DFT results

AM05 predicts that Cu3Au-type PdAu3 has a formation energy per atom of -0.07 eV per atom. In the lab, PdAu3 (alloy, Fm-3m) shows a formation enthalpy of -32 kJ/mol (298 K, direct reaction calorimetry). HSEsol predicts that CaTe2O5 in P21/c, No. 14 has a formation energy per atom of -1.69 eV per atom. revPBE predicts that Nb4AlC3 in P63/mmc has a formation energy per atom of -0.56 eV per atom. PBE0 predicts that LuIr2 in Fd-3m has a formation energy per atom of -0.87 eV per atom.